Computed values

* P (space group R-3m), +1.2% uniaxial strain along [0001]: PET-OMAD-S+D3(BJ) (machine-learned potential) mean atomic volume 19 A^3/atom; vs experiment: unstrained P (Cmce): volume 19.03 Å³/atom (293 K, diffraction)
* Ag2HgSnSTe3 (space group Cm), -1.6% biaxial strain in the (010) plane: hybrid DFT (HSE06) computed band gap Eg 0.4 eV